Crystal; Symmetry; Case; experiment; Method; Theoretical minimum direct band gap [eV]
α-cristobalite germanium dioxide; P41212; ε_[100] = -1%, uniaxial; unstrained GeO2 (rutile, P42/mnm): band gap 4.68 eV (10 K, optical absorption); DD-RSH-CAM; 8.249